DFT results

Crystal; Symmetry; System; Theory; Remark; Result; experimental value
hexagonal LaBr₃; P6₃/m; bromine-site chlorine, 1 in every 18 substituted; DD-r²SCANH; -; "computed largest energy gap near the Fermi level 5.649 eV; computed gap between the highest occupied and lowest unoccupied levels 5.649 eV"; undoped LaBr3 (P63/m): band gap 5.9 eV
CuZnF₅; C2/c; neutral zinc vacancy defect, 28-atom simulation cell; hybrid DFT (HSE06); "not the ground state; doubtful"; computed largest energy gap near the Fermi level 0.728 eV; -
MnCr₂Se₄; P-1; -; PBE0-1/3; -; "computed largest energy gap near the Fermi level 2.245 eV; computed gap between the highest occupied and lowest unoccupied levels 2.245 eV; highest spin moment of any atom 4.459 μB"; -
Si2SSe3; Cm; Sb substituting for Se (site 3 of 3), 1 in 18; DSH; -; "computed largest energy gap near the Fermi level 2.529 eV; computed gap between the highest occupied and lowest unoccupied levels 2.529 eV; M_tot per cell 1 μB; highest spin moment of any atom 0.557 μB"; -
GaAlBAs3; Imm2; neutral Al-on-Ga antisite, 54-atom cell; hybrid DFT (HSE06); -; "computed largest energy gap near the Fermi level 1.591 eV; computed gap between the highest occupied and lowest unoccupied levels 1.591 eV"; -
Hf3GeO8; P2/m; neutral Hf vacancy (site 1 of 2), 24-atom cell; DFT (PBEsol); doubtful; computed largest energy gap near the Fermi level 2.570 eV; -
Sn₆SiO₈; I-4m2; -; ωB97X; -; "computed largest energy gap near the Fermi level 6.848 eV; computed gap between the highest occupied and lowest unoccupied levels 6.848 eV"; -
GeBi₄Te₇; P-3m1; bismuth-site lithium (site 2 of 2), 25% Li substitution; hybrid DFT (HSE06); -; "computed largest energy gap near the Fermi level 0.331 eV; computed gap between the highest occupied and lowest unoccupied levels 0.000 eV"; undoped GeBi4Te7 (layered, alternating Bi2Te3 quintuple and GeBi2Te4 septuple layers, PbBi4Te7 type, P-3m1): band gap 0.17 eV (single crystal, 23 K, ARPES)